When BaPd2P2 (space group I4/mmm) (started as C2/m) is calculated with PBEsol, the energy relative to the P4/mmm phase is 6.45 meV atom⁻¹.

When HfZr2GeO8 (space group P-4m2) is calculated with PBE, the me* is 0.36 m_e.

When Zr3Mo2Si3 (space group P6_3/mcm) (on the lattice of Zr3Ti2Si3) is calculated with revTPSS, the average DOS within approximately ±0.4 eV of the Fermi level is 0.570 states/eV per atom.

We ran PBEsol on Sr2PbSnO6 (space group P4/mmm) (at 5 GPa) and found that its average DOS within approximately ±0.2 eV of the Fermi level is 0.158 states/eV per atom.

We ran r2SCAN on SrAl2SnO6 (space group I-42m) (at 6 GPa) and found that its directionally averaged hole effective mass (harmonic mean) is 1.246 m_e.

We ran PBE+D3(BJ) on ScB3N4 (space group Imm2) and found that its atomic volume is 10.4 Å³ per atom.

Measurements on Mg0.5Zn0.5O (alloy, P63mc) find a band gap of 4.5 eV (film). When ordered Mg0.5Zn0.5O (space group P3m1) is calculated with PBEsol, the computed minimum direct band gap is 1.692 eV.

We ran HSEsol on a 2D slab of CPH6F (remark: doubtful) and found that its valence band maximum below the vacuum level is 7.59 eV.

When ZrV3C4 (space group R-3m) is calculated with PET-MAD-S 1.6 (machine-learned potential), the G_Hill is 169.2 GPa, the polycrystalline Young's modulus (Hill) is 410.4 GPa, the second-order elastic constant C11 is 447.7 GPa, the second-order elastic constant C12 is 120.4 GPa, the second-order elastic constant C13 is 143.8 GPa and the second-order elastic constant C33 is 429.2 GPa.

We ran SevenNet-l3i5 (machine-learned potential) on Ti4CoAl7 (space group Imm2) (-4.5% biaxial strain in the (001) plane) and found that its atomic volume is 14.8 Å³ per atom.

When Au2CuSn3 (space group Cmc2_1) (+1% biaxial strain in the (001) plane) is calculated with PBE, the average DOS within approximately ±0.4 eV of the Fermi level is 0.377 states/eV per atom and the half-trace of the in-plane stress tensor (compression negative) is 1.324 GPa.

We ran PBE on Fe2NiNO (space group I4mm) (-0.8% biaxial strain in the (100) plane) and found that its lattice constant c is 13.00 angstrom, its mass density is 6.562 g/cm3, its ⟨dNN⟩ is 1.930 angstrom, its d_min(Fe–first shell) is 1.980 angstrom, its distance from iron to the furthest atom in its first coordination sphere is 2.094 angstrom and its (100) out-of-plane strain is 0.735 %.

We ran SevenNet-l3i5 (machine-learned potential) on moissanite-6H (silicon carbide) (+0.5% biaxial strain in the (0001) plane) and found that its energy relative to the unstrained structure is 0.804 meV atom⁻¹ and its half-trace of the in-plane stress tensor (compression negative) is 2.443 GPa.

We ran PET-OMat-S (machine-learned potential) on LaCeBr6 (space group P-6) (-1% uniaxial strain along [11-20]) and found that its energy relative to the unstrained structure is 0.190 meV atom⁻¹ and its uniaxial stress σ (positive in tension) is -0.199 GPa.

We ran PBEsol on cubic tungsten trioxide and found that its lowest optical-branch frequency at the BZ center (negative for an imaginary mode) is -263.3 cm⁻¹.

We ran LDA (VWN) on ordered WSe1.5S0.5 (space group Cm) and found that its computed bandgap energy is 0.82 eV.

When unstrained MnZn (Pm-3m) is measured, the volume is 14.47 Å³/atom (diffraction). When CsCl-type MnZn (-0.8% biaxial strain in the (001) plane) is calculated with MACE-MPA-0 (machine-learned potential), the atomic volume is 13.7 Å³ per atom.

We ran LDA on MnNiS2 (space group Fd-3m) and found that its formation energy is -0.40 eV per atom.

We ran PBE+U on ScTiO3 (space group Pm-3m) (at 4 GPa) and found that its computed bandgap energy is 0.00 eV.

We ran PBE+D3(BJ) on ordered ZrS1.5Te0.5 (space group P3m1) and found that its atomic volume is 23.3 Å³ per atom.

When Li2PtGa (space group F-43m) is calculated with PBEsol, the average DOS within approximately ±0.2 eV of the Fermi level is 0.335 states/eV per atom, the mean carrier speed at the Fermi energy is 8.699 10⁵ m/s, the ħω_p (directional average) is 7.433 eV and the orientation-averaged ρλ product is 8.528 10⁻¹⁶ Ω m².

Experimentally, CuInO2 (3-layer polytype, R-3m) has a highest zone-centre phonon of 678 cm⁻¹ (powder, Raman). When 2H delafossite copper indium oxide is calculated with PBE (remark: without LO-TO splitting), the top zone-centre optical mode is 676 cm⁻¹.

When ordered Ge0.5Sn0.5S1.5Se0.5 (space group P3m1) is calculated with PET-MAD-S 1.6 (machine-learned potential) (remark: doubtful: it includes the strain energy of another functional's geometry), the formation energy is -0.34 eV per atom.

We ran r2SCAN on MgZn4O5 (space group C2/m) (+2.25% uniaxial strain along [001]) and found that its lattice parameter a is 9.990 angstrom, its b is 2.995 angstrom, its lattice constant c is 7.535 angstrom, its mass density is 6.236 g/cm3, its ⟨dNN⟩ is 2.123 angstrom and its d_min(O–first shell) is 2.113 angstrom.